Simulation summary

Crystal & Space group & Case & Functional & Remark & Result & experiment \\
\hline
Hf6C5 & R-3m & Hf_i^{×} defect, 33-site supercell & GGA-PBEsol & - & mean density of states in a window of roughly ±0.4 eV centred on E_F 0.428 states/eV per atom & - \\
RaHN & I4mm & O_N defect, 1 out of 8 & GGA-PBEsol & - & substitution energy -2.30 eV & - \\
YInSe2 & R-3m & Ba substituting for Y, 1 in 7 & r²SCAN & - & a-axis length 4.231 angstrom; unit-cell parameter c 22.61 angstrom; average distance from the dopant site to its 6 nearest neighbors 3.189 angstrom; volume change per atom 2.097 % & - \\
Hf4Ir3Cu & Pmm2 & neutral Ir vacancy (site 1 of 3), 32-atom cell, from the pure elements & optB88-vdW & doubtful: it includes the strain energy of another functional's geometry & formation energy E_f 2.73 eV & - \\
pyrite-type MgTe2(110) slab & - & 9.9 Å thin film & HSE06@PBE & - & computed VBM–CBM gap 1.79 eV & - \\
RuCo2PtAl4 & - & (11-20) film, about 8 Å thick ({110} on the underlying cubic axes), with Si for the outermost Al & r²SCAN & doubtful & vacuum work function 4.87 eV & - \\
LuY2La3O9 & P3m1 & - & optB88-vdW & - & computed largest energy gap near the Fermi level 1.744 eV; computed energy gap between occupied and unoccupied states 1.744 eV & - \\
Sc3Fe2RuSi3 & Amm2 & - & r2SCAN+SOC & - & computed VBM–CBM gap 0.00 eV & - \\
TiAs2-type HfSb2(010) slab & - & 11.2 Å thin film & GGA-PBEsol & - & mean density of states in a window of roughly ±0.2 eV centred on E_F 0.619 states/eV per atom & - \\
AlIn5P5As & Pm & Vac_In^{×} defect (site 1 of 5), relative to the pure elements, supercell of 24 atoms & r2SCAN+D4 & - & formation energy E_f 3.82 eV & - \\
ZnPd2Pt5 & Pbam & Mn_Pt defect (site 3 of 3), Mn doping level: 5% & r²SCAN & - & a-axis length 5.518 angstrom; unit cell dimension b 11.05 angstrom; unit-cell parameter c 3.915 angstrom; average distance from the dopant site to its 12 nearest neighbors 2.756 angstrom; volume change per atom -0.134 % & - \\
PtMnSe3S & Pm & - & r²SCAN & doubtful: it includes the strain energy of another functional's geometry & alloy formation enthalpy from the P2/m parent compounds MnPtSe4 and MnPtS4 4.731 meV/atom & - \\
RuTa2(001) slab & I4/mmm & 4.8 Å thin film & GGA-PBEsol & - & vacuum work function 3.81 eV & - \\
AlAg2ZnBa4 & Pmm2 & - & GGA-PBEsol & - & V/N 34.2 Å^3/atom & - \\
Al2BP3 & - & (100)-oriented film, slab thickness of about 7 Å, indexed in the ordered cell, P atoms nearest the surface replaced with N & GGA-PBEsol & - & average nearest-neighbor distance ⟨d_NN⟩ 1.837 angstrom; vertical distance between the top and bottom atoms 5.457 angstrom; first-neighbor distance from a substitutional site to the film's host atoms 1.476 angstrom & - \\
Y2S3 & Pnma & (010) surface, 7.7 Å film & r2SCAN+D3(BJ) & - & VBM depth below vacuum 6.05 eV & - \\
SnHgCu2Se3S & Cm & - & optB88-vdW & - & alloy formation enthalpy from the I-42m parent compounds Cu2HgSnSe4 and Cu2HgSnS4 0.282 meV/atom & - \\
Al2Ga3N2As3(11-20) slab & R3m & 5.5 Å thin film & PET-OMAD-S (machine-learned potential) & - & surface energy 0.49 J m-2 & - \\
Al3Pd4Ti & R-3m & - & GGA-PBEsol & - & formation energy -0.82 eV atom⁻¹ & - \\
CuIr2Mg3 & C2/m & Au_Ir defect, 1 out of 8 & vdW-DF-cx & - & mean density of states in a window of roughly ±0.4 eV centred on E_F 0.290 states/eV per atom & - \\
Cs2AgVS4 & Fddd & - & HSE & - & a-axis length 5.888 angstrom; unit cell dimension b 14.26 angstrom; unit-cell parameter c 24.66 angstrom; ρ 3.546 g/cc; average nearest-neighbor distance ⟨d_NN⟩ 2.545 angstrom; minimum distance between any two atoms 2.155 angstrom & a = 5.846, b = 13.943, c = 24.241 Å (on the paper's own axes) \\
AgPd2W(110) slab & P4/mmm & 3.9 Å thin film & r²SCAN & - & average nearest-neighbor distance ⟨d_NN⟩ 2.645 angstrom; height difference between the highest and lowest nuclei in the film 1.998 angstrom; minimum distance between any two atoms 2.552 angstrom & - \\
WScO4(010) slab & Cmmm & 3.5 Å thin film & HSE & - & computed VBM–CBM gap 0.00 eV & - \\
Pd4Au3Al & I4/mmm & (100) surface, 4.1 Å film & WC & doubtful: it includes the strain energy of another functional's geometry & surface energy 1.69 J m-2 & - \\